compound	space group	functional	result	experiment
monoclinic CsTlCoBr$_4$	P2$_1$/m	hybrid DFT (HSE06)	sizes of the largest moments within atomic spheres (Co) 2.59 μB	-
Sr3Pt2Si4	C2/m	DFT (r2SCAN)	interband ε2 (3 eV) 7.2; interband ε2 (5 eV) 5.6	-
tetragonal MnPd$_5$S	P4/mmm	DFT (r2SCAN)	log moment slope with log volume 0.12; hydrostatic bulk modulus 157 GPa	-
monoclinic Ca$_3$Mg$_7$Zn$_4$	C2/m	DFT (r2SCAN)	elastic constant (C44) 34.4 GPa; elastic constant (C55) 11.3 GPa; elastic constant (C66) 29.6 GPa; elastic constant (C15) -11.2 GPa; elastic constant (C25) 3.8 GPa; elastic constant (C35) 4.0 GPa	-
rhombohedral BiInS$_2$	R3m	r²SCAN+rVV10	electron mass (in the ab plane) 0.40 m_e; electron mass (along c) 0.33 m_e	-
triclinic Li$_2$MgCrF$_6$	P1	hybrid DFT (HSE06)	theoretical least direct gap 4.46 eV	-
Sc11Rh4Ga9	Cmmm	DFT (r2SCAN)	field gradient Vzz (Rh) 14.8 ×10²¹ V/m²; field gradient's asymmetry (Rh) 0.65	-
monoclinic C$_6$H$_5$FN$_2$O	P2$_1$/c	r²SCAN+rVV10	volume 9.7 Å³ per atom	volume = 10.53 Å³/atom (293 K, diffraction)
Y5Sn2Bi2	Cmce	r²SCAN+rVV10	mean Bader basin volume (Y) 18.3 Å³; mean Bader basin volume (Sn) 39.0 Å³; mean Bader basin volume (Bi) 45.6 Å³	-
orthorhombic EuCu$_2$	Imma	DFT (r2SCAN)	unscreened plasma energy of free electrons 3.68 eV; least unscreened plasma energy over polarisations 3.41 eV; lowest plasmon 11.68 eV; plasmonic quality −ε1/ε2 at 633 nm 0.42; sunlight absorbed by an opaque piece 39 %; daylight through a 10 nm film 30 %	-
Mg8Rh	I4/mmm	DFT (r2SCAN)	mean Bader basin volume (Mg) 13.2 Å³; mean Bader basin volume (Rh) 62.7 Å³	-
Rb2PbHg2Se4	C2/m	hybrid DFT (HSE06)	theoretical least direct gap 2.07 eV; theoretical band gap with spin-orbit coupling 1.49 eV; theoretical least direct gap with spin-orbit coupling 1.96 eV	-
CuReCl6	C2/m	r²SCAN+rVV10	states at the Fermi level 0.22 per eV per atom	-
orthorhombic LaMn$_2$Si$_3$	Cmcm	DFT (r2SCAN)	theoretical band gap 0.00 eV	-
orthorhombic YPd$_2$Sn$_4$	Pnma	DFT (r2SCAN)	mean Bader charge (Y) 1.64 e; mean Bader charge (Pd) -0.90 e; mean Bader charge (Sn) 0.04 e	-
monoclinic scandium disilicide (ScSi$_2$)	C2/m	DFT (r2SCAN)	colour CIELAB (L*) 77; colour CIELAB (a*) -1; colour CIELAB (b*) 2; colour CIELAB (C*) 2	-